Calculated properties

| crystal | space group | system | theory | result | experiment |
|---|---|---|---|---|---|
| La3O4 | R-3m, rhombohedral | - | DFT-r2SCAN | cell volume per atom 18.7 Å³/atom | - |
| SrTi3Ag5 | Pmma | - | DFT-r2SCAN | E_f -0.10 eV per atom | - |
| Sc2VFe3 | P63/mmc, hexagonal | - | DFT-r2SCAN | B0 98 GPa | - |
| Ag2RhSiSe5 | C2/m, monoclinic | - | r²SCAN+rVV10 | mass per unit volume 6.25 g/cm3; energy relative to competing phases 83 meV/atom; cohesion energy 3.70 eV per atom | - |
| Cu2MgO4 | Fd-3m, cubic | start: HSE06 | spin-polarised G0W0 from HSE06 | energy of the lowest unoccupied d state relative to the CBM (G0W0 on HSE06) 0.00 eV | - |
| CrHfTiO7 | R-3, rhombohedral | - | r²SCAN+rVV10 | calculated Eg (direct) 3.02 eV | - |
| Y2MnMoO6 | P21/c, monoclinic | - | r²SCAN+U | total magnetic moment per atom 0.30 μ_B/atom | - |
| Zr2GeN4 | Pnma | - | DFT-r2SCAN | total magnetic moment per atom 0.00 μ_B/atom | - |
| Zn3CoTe5 | Pmn21, orthorhombic | - | r²SCAN+rVV10 | cell volume per atom 26.0 Å³/atom | - |
| (100) Mn3Si surface | Pm-3m, cubic | - | DFT-r2SCAN | specific surface energy 1.94 J m-2 | - |
| (100) Zr2TiO6 surface | I41/amd, tetragonal | - | DFT-r2SCAN | specific surface energy 0.98 J m-2 | - |
| rock-salt VC | - | - | DFT-r2SCAN | mass per unit volume 5.87 g/cm3; cohesion energy 6.68 eV per atom; density of states at the Fermi level 0.537 per eV per atom | density 5.77 g/cm³ (specific gravity), cohesive energy 7.315 eV per atom (NaCl type) |
| Cd4Sb2O9 | P-3c1, trigonal | - | DFT-r2SCAN | mass per unit volume 7.09 g/cm3; energy relative to competing phases 28 meV/atom; cohesion energy 3.77 eV per atom | - |
| FeScTaO5 | Pbca, orthorhombic | - | r²SCAN+U | mass per unit volume 5.83 g/cm3; energy relative to competing phases 15 meV/atom | - |
| orthorhombic SrHfO3 | Pnma, orthorhombic | - | DFT-HSE06 | calculated E_gap 5.86 eV | SrHfO3 (Pnma): band gap 6.1 eV (film, spectroscopic ellipsometry) |
| B5C36N5 | P1, triclinic | - | DFT-HSE06 | calculated E_gap 0.52 eV | - |
| NbVO4F2 | P-1, triclinic | - | r²SCAN+rVV10 | total magnetic moment per atom 0.00 μ_B/atom | - |
| Be6P3N | P1, triclinic | - | DFT-r2SCAN | total magnetic moment per atom 0.00 μ_B/atom | - |
| K2Ti5Se8 | P2/m, monoclinic | double counting: fixed, bands: r2scan, kelvin: 600 | r²SCAN+DMFT at 600 K with a fixed double counting | smaller of the magnetic-ion shares of the valence and conduction band edge states in DMFT, taken as 0 when no gap exists or a wide band sets it 0.00 % | - |
| SrZr2NbN5 | P-1 | - | DFT-r2SCAN | cell volume per atom 13.3 Å³/atom | - |
| ReRu2OsIr4 | Amm2, orthorhombic | - | DFT-r2SCAN | calculated E_gap 0.00 eV | - |
| SrMgMn2O3Te | I4mm, tetragonal | - | DFT-r2SCAN | calculated Eg (direct) 1.34 eV | - |
| Mg2CoSe3 | P-3m1, trigonal | - | r²SCAN+rVV10 | E_f -1.05 eV per atom | - |
| Fe6WO12 | R-3, rhombohedral | - | DFT-HSE06 | total magnetic moment per atom 0.00 μ_B/atom | - |
| (013) Ba2Sb2Te5 surface | P212121, orthorhombic | - | DFT-r2SCAN | VBM depth below vacuum 4.26 eV | - |
| Mg3NiSb | P2 | - | r²SCAN+rVV10 | E_f -0.21 eV per atom | - |
| Sc2GaTiO5 | P2/c, monoclinic | - | r²SCAN+U | cell volume per atom 12.9 Å³/atom | - |
| TiSi2N4 | R-3, rhombohedral | - | DFT-r2SCAN | mass per unit volume 3.31 g/cm3; energy relative to competing phases 104 meV/atom; cohesion energy 6.06 eV per atom | - |
| Mn3PdSi | P212121, orthorhombic | element: N | the filling of voids (a learned potential's choice of filling) | nitrogen uptake in atoms per formula unit 1 | - |
| AgMg2InTe4 | I-4, tetragonal | light: sun, lifetime: 1, gap: HSE06, bands: semilocal | a photovoltaic cell's simulation (drift-diffusion, with HSE06's gap and AMSET on r²SCAN's bands) | PCE under solar illumination 17.7 %; Voc under sunlight 1.01 V; Isc per watt of incident sunlight 217 mA/W; solar cell fill factor in sunlight 81 % | - |
| (110) Cr3Mn2 surface | I4/mmm, tetragonal | - | r²SCAN+rVV10 | specific surface energy 2.18 J m-2 | - |
| MnIr2Ga4 | R-3m, rhombohedral | - | DFT-r2SCAN | B0 164 GPa | - |